First-principles data

r2SCAN+U gives W3Ni2Cs2O12 (P2_13) (remark: the magnetic order is undecided) a largest atomic magnetic moment of 1.74 Bohr magnetons, a volume magnetization μ0M of 0.00 T and a ferromagnetic stabilization energy relative to the lowest competing magnetic order of -1 meV per magnetic atom.
r2SCAN+U gives Sm2NiTiO6 (P21/c) (remark: 4f moments left out) a largest atomic magnetic moment of 1.64 Bohr magnetons, a volume magnetization μ0M of 0.00 T and a ferromagnetic stabilization energy relative to the lowest competing magnetic order of -63.7 meV per magnetic atom.
r2SCAN+U predicts that Ca2FeOsO6 (Cm) has a largest atomic magnetic moment of 3.86 Bohr magnetons, a volume magnetization μ0M of 0.00 T and a ferromagnetic stabilization energy relative to the lowest competing magnetic order of -184 meV per magnetic atom.
r2SCAN+U gives WBO3 (P6_3/m) a largest atomic magnetic moment of 1.51 Bohr magnetons, a volume magnetization μ0M of 0.00 T and a ferromagnetic stabilization energy relative to the lowest competing magnetic order of -180 meV per magnetic atom.
r2SCAN+U predicts that NbTiO4 (Pnc2) (remark: the magnetic order is undecided) has a largest atomic magnetic moment of 0.70 Bohr magnetons, a volume magnetization μ0M of 0.17 T and a ferromagnetic stabilization energy relative to the lowest competing magnetic order of 1 meV per magnetic atom.
r²SCAN predicts that Ta3TiSr4O12 (P4/mcc) has a largest atomic magnetic moment of 0.58 Bohr magnetons, a volume magnetization μ0M of 0.00 T, an absolute DOS spin polarization at EF of 0.00 % and a ferromagnetic stabilization energy relative to the lowest competing magnetic order of -33 meV per magnetic atom.
r2SCAN+rVV10 gives Zr3Sc2Te6 (P-31m) (remark: the magnetic order is undecided) a largest atomic magnetic moment of 0.25 Bohr magnetons, a volume magnetization μ0M of 0.00 T, an absolute DOS spin polarization at EF of 0.00 % and a ferromagnetic stabilization energy relative to the lowest competing magnetic order of -3 meV per magnetic atom.
r2SCAN+U predicts that PdMn2O6 (Pbcn) has a largest atomic magnetic moment of 2.54 Bohr magnetons, a volume magnetization μ0M of 0.00 T and a ferromagnetic stabilization energy relative to the lowest competing magnetic order of -14 meV per magnetic atom.
r2SCAN+U+rVV10 predicts that Co2K2O5 (Cmce) has a largest atomic magnetic moment of 2.79 Bohr magnetons, a volume magnetization μ0M of 0.00 T and a ferromagnetic stabilization energy relative to the lowest competing magnetic order of -517 meV per magnetic atom.
r²SCAN predicts that CuZnVO5H (P2_12_12_1) (remark: the magnetic order is undecided) has a largest atomic magnetic moment of 0.68 Bohr magnetons, a volume magnetization μ0M of 0.12 T and a ferromagnetic stabilization energy relative to the lowest competing magnetic order of 0.1 meV per magnetic atom.
r²SCAN gives Fe4NiPt (P3m1) a largest atomic magnetic moment of 3.13 Bohr magnetons, a volume magnetization μ0M of 2.04 T, an absolute DOS spin polarization at EF of 74 % and a ferromagnetic stabilization energy relative to the lowest competing magnetic order of 66 meV per magnetic atom.
r²SCAN gives Fe5O4S (P6_3/mmc) a largest atomic magnetic moment of 3.52 Bohr magnetons, a volume magnetization μ0M of 0.00 T and a ferromagnetic stabilization energy relative to the lowest competing magnetic order of -57 meV per magnetic atom.
r²SCAN gives FeNi2O3 (Immm) a largest atomic magnetic moment of 3.32 Bohr magnetons, a volume magnetization μ0M of 0.00 T and a ferromagnetic stabilization energy relative to the lowest competing magnetic order of -125 meV per magnetic atom.
r²SCAN gives SnAu2Pa (P6_3/mmc) a largest atomic magnetic moment of 0.89 Bohr magnetons, a volume magnetization μ0M of 0.00 T, an absolute DOS spin polarization at EF of 0.00 % and a ferromagnetic stabilization energy relative to the lowest competing magnetic order of -39 meV per magnetic atom.
PBE0 gives AuFe4Cu3O8 (R-3m) a largest atomic magnetic moment of 4.06 Bohr magnetons and a volume magnetization μ0M of 1.25 T.
GGA-PBEsol gives CoMnB2 (Pmn2_1) a largest atomic magnetic moment of 1.52 Bohr magnetons, a volume magnetization μ0M of 0.70 T, an absolute DOS spin polarization at EF of 54 % and a ferromagnetic stabilization energy relative to the lowest competing magnetic order of 12 meV per magnetic atom. In the lab, Co0.5Mn0.5B (alloy, Pnma) shows a saturation moment per atom of 0.4245 μB (VSM).